DFT results

compound  symmetry  system  measured  functional  remark  result
Sc2HfTe4  Cmmm  biaxial ε∥ = +1%, (001) plane  -  DFT-r2SCAN  -  distance from tellurium to the furthest atom in its first coordination sphere 2.961 Å; out-of-plane strain normal to (001) -0.499 %
YNiSi  P4/nmm  -  -  DFT-r2SCAN  -  ΔEf -0.8 eV atom⁻¹
NbWMo4  Cmm2  -  -  PET-OMAD-S (machine-learned potential)  -  lowest q = 0 optical phonon frequency ν_opt (minus sign if imaginary) 65.37 cm⁻¹
Cu3In2  P-3m1  constrained to the Ag3In2 lattice  -  DFT-HSE06  -  calculated band-gap energy 0.0 eV
SrAl2  P4/nmm  -  -  DFT-r2SCAN  doubtful  ρ(300 K) 50 micro-ohm cm
1T-PtS2  -  biaxial ε∥ = +3%, (10-10) plane  PtS2 (P-3m1): highest zone-centre phonon 343 cm⁻¹ (film, Raman)  rVV10  without LO-TO splitting  maximum zone-center phonon frequency (no LO-TO splitting) 312 cm⁻¹
CuZn3Te4  P-43m  -  -  PET-OMat-S (machine-learned potential)  -  Hill shear modulus 14.64 GPa; Hill-averaged Young's modulus 39.61 GPa; maximum zone-centre vibrational frequency of the computational cell 175.3 cm⁻¹; polycrystalline Poisson's ratio ν (Hill average) 0.353; isotropic aggregate VP 3.382 km s⁻¹; transverse sound velocity vt of the polycrystalline aggregate 1.612 km s⁻¹
LiScNiSi  F-43m  biaxial ε∥ = -1.2%, (001) plane  -  BLYP  -  mean atomic volume 14 A^3/atom